[r2SCAN] Mg2Sn5S5Se2 (R3m), on the lattice of Mg2Pb5S5Se2: N(E) within ~0.4 eV of EF = 0.045 states/eV per atom
[MS1] A15 Mo3Pt (Pm-3n): N(E) within ~0.2 eV of EF = 1.014 states/eV per atom
[HSE06] Ti2NbVSi4 (Pmmm), (010) plane strained biaxially by -4.5%: N(E) within ~0.2 eV of EF = 0.317 states/eV per atom
[PET-OMat-S (machine-learned potential)] Al7NSb6 (I-4m2): lowest zone-center optical phonon frequency (negative if imaginary) = -148.4 cm^-1
[MACE-MPA-0 (machine-learned potential)] PtPd2Te3Se3 (P3m1): cell volume per atom = 23.3 Å3/atom
[PET-OMat-S (machine-learned potential)] Pt2CuAl4 (C2/m): lowest zone-center optical phonon frequency (negative if imaginary) = 68.46 cm^-1
[r2SCAN] Ga3In4As4Sb3 (R3m), (0001) plane strained biaxially by +2% (remark: doubtful: the gap is so narrow that the bands may be crossed or inverted): theoretical lowest direct band-gap energy E_dir = 0.061 eV
[MS1] Cr3W3Ge2 (R32), on the lattice of V3Cr3Ge2: N(E) within ~0.2 eV of EF = 0.533 states/eV per atom
[MS1] NiAs-type ScTe, uniaxial strain ∥ [11-20]: -2.4%: cell volume per atom = 25.5 Å3/atom
[CHGNet 0.3.0+D3(BJ) (machine-learned potential)] Sc3In3WO12 (R3) (remark: without LO-TO splitting): highest optical phonon frequency at Γ = 766 cm^-1
[rVV10] AgSb2Cl12 (P-1): enthalpy of formation = -0.75 eV/atom
[PBEsol+SOC] Ti2MnF9 (P-3m1): net magnetic moment μ = 0.50 μB/atom
[LAK] Ca3Cd2AsP3 (Cm) (remark: doubtful: it includes the strain energy of another functional's geometry): enthalpy of formation = -0.83 eV/atom
[PBEsol] H8NC3Cl (P21/c), uniaxial strain ∥ [010]: -1.2%: cell volume per atom = 9.3 Å3/atom; vs experiment: unstrained H8NC3Cl (P21/c): volume = 9.42 Å³/atom (296 K, diffraction)
[HSE06] AgCuCoSn (Pmmm): N(E) within ~0.2 eV of EF = 0.349 states/eV per atom, average Fermi velocity = 6.006 10⁵ m/s
[PBEsol+DMFT] Hf2MnFeIr2Al2 (P-4m2): maximum PM-phase persistent d-shell moment = 1.296 μ_B, largest unscreened (instantaneous) d-shell local moment = 2.162 μ_B, ratio of the quasiparticle effective mass to the band mass = 1.931
[HSE06+D3] C8H4N2 (P21/c): theoretical lowest direct band-gap energy E_dir = 4.347 eV
[revTPSS] Au3BiO6 (Cmmm), cell parameters taken from Cu3BiO6: N(E) within ~0.2 eV of EF = 0.402 states/eV per atom
[r²SCAN+rVV10] GePbMg2O4 (Pmm2): calculated density = 5.009 g cm⁻³, average nearest-neighbor distance = 2.019 Å, unit-cell parameter a = 5.431 Å, lattice constant b = 5.455 Å, length of lattice vector c = 4.391 Å, average of the 4 shortest interatomic distances from the Ge site = 2.058 Å
[GAM] Pb3Nb2SnO9 (P-3m1): theoretical E_gap = 0.00 eV
[PBEsol+DMFT] V5S4 (I4/m), uniaxial strain ∥ [001]: -0.5%: maximum PM-phase persistent d-shell moment = 0.225 μ_B, largest unscreened (instantaneous) d-shell local moment = 1.855 μ_B, ratio of the quasiparticle effective mass to the band mass = 1.303
[PBEsol] PtCo3Al4 (Im-3m): enthalpy of formation = -0.66 eV/atom
[PBEsol] MnFe14Al (Cmmm), uniaxial strain ∥ [001]: +1%: longest Al bond length in the first coordination shell = 2.786 Å, average transverse strain = -0.261 %
[rVV10] C8H10N2 (P21/c), at p = 4 GPa: CBM effective mass = 1.44 mₑ